Computed values

Calculations on tetragonal CaF₆Mn₂ in P4₂/mnm, tetragonal with r2SCAN+rVV10 yield a theoretical energy band gap of 3.3 eV. Calculations on monoclinic CaHf₄N₆ in C2/m, monoclinic with HSE yield a theoretical energy band gap of 1.8 eV. Calculations on Sc2H3As3O9 in Pnma with DD-RSH-CAM with spin-orbit coupling yield a theoretical energy band gap of 8.0 eV. Calculations on trigonal Al₄Mn₂Ru₃ in P-3m1, trigonal with r²SCAN yield a theoretical energy band gap of 0.0 eV. With HSE, we obtain for tetragonal Al₂AsSb in P-4m2, tetragonal a theoretical energy band gap of 1.3 eV. With HSE, we obtain for Cs3Mo2N5 in I41 a theoretical energy band gap of 2.5 eV. With HSE, we obtain for MnNb2O6 in Pbcn a theoretical energy band gap of 3.4 eV. Calculations on Sr7ZnTi12O32 in Cm with HSE yield a theoretical energy band gap of 4.0 eV. Calculations on tetragonal MgS₄SnTl₂ in I-42m, tetragonal with r²SCAN yield a theoretical energy band gap of 1.2 eV. Calculations on monoclinic Ca₅O₆Sr in C2/m, monoclinic with HSE yield a theoretical energy band gap of 5.2 eV. As measured, MoO3 (orthorhombic alpha-MoO3, Pnma) has a band gap of 3.2 eV. With G0W0 with spin-orbit coupling, we obtain for ε-MoO₃ a theoretical energy band gap of 3.7 eV. Calculations on orthorhombic AlCl₈Li₅ in Cmmm, orthorhombic with HSE yield a theoretical energy band gap of 6.8 eV. Experimentally, Gd2O2S (P-3m1) has an optical gap of 4.6 eV (roughly, at an unstated temperature). With HSE, we obtain for Gadox (Gd₂O₂S) a theoretical energy band gap of 4.1 eV. With HSE06+D3, we obtain for AgIn2SbTe2 in I-4m2 a theoretical energy band gap of 0.6 eV. With r2SCANh, we obtain for Pb2ZrTiO6 in I4mm a theoretical energy band gap of 3.4 eV. Calculations on witherite (BaCO3) in Pnma with r2SCAN+rVV10 yield a theoretical energy band gap of 4.9 eV. With DD-r2SCANH, we obtain for monoclinic O₆Si₂Ti in C2/c, monoclinic a theoretical energy band gap of 6.8 eV. With r²SCAN, we obtain for tetragonal As₃Rh₄Sr in P4/mmm, tetragonal a theoretical energy band gap of 0.0 eV. When CuTe2Y (low-temperature trigonal, P-3m1) is measured, the band gap is 0.6 eV (ceramic). Calculations on monoclinic CuTe₂Y in P2/m, monoclinic with HSE yield a theoretical energy band gap of 0.9 eV. Calculations on monoclinic CdC₆O₄N₂H₂ in P2₁/c, monoclinic with HSE yield a theoretical energy band gap of 3.6 eV. Calculations on orthorhombic Br₅K₂NORu in Pnma, orthorhombic with HSE yield a theoretical energy band gap of 3.1 eV. With DD-r2SCANH, we obtain for KLi3SiO4 in I4/m a theoretical energy band gap of 9.1 eV. Calculations on Mg4CdAl3Cr4S16 in P2/m with HSE yield a theoretical energy band gap of 0.0 eV. With HSE, we obtain for Zn2FeAl3O8 in R-3m a theoretical energy band gap of 3.7 eV. Experimentally, CaO6Ta2 (phase not stated) has a band gap of 4.0 eV. With HSE, we obtain for cubic CaO₆Ta₂ in Pm-3, cubic a theoretical energy band gap of 4.0 eV. With HSE, we obtain for tetragonal HgMg₁₄O₁₆Zn in P4/mmm, tetragonal a theoretical energy band gap of 3.0 eV. Calculations on trigonal BiMn₂O₆ in P-31m, trigonal with HSE yield a theoretical energy band gap of 1.3 eV. Calculations on rhombohedral As₂Cu₃K₃ in R-3m, rhombohedral with HSE yield a theoretical energy band gap of 2.1 eV. With vdW-DF-cx, we obtain for hexagonal Ba₂RhZn in P6₃/mmc, hexagonal a theoretical energy band gap of 0.0 eV. With HSE, we obtain for Mg6Se5S in C2/m a theoretical energy band gap of 2.8 eV. With HSE, we obtain for orthorhombic Bi₂CaO₅ in Pbca, orthorhombic a theoretical energy band gap of 1.7 eV. Experimentally, Li3CuO3 (phase not stated) has a band gap of 0.88 eV (298 K, n-type). With r2SCAN+rVV10, we obtain for Li3CuO3 in P42/mnm a theoretical energy band gap of 1.6 eV.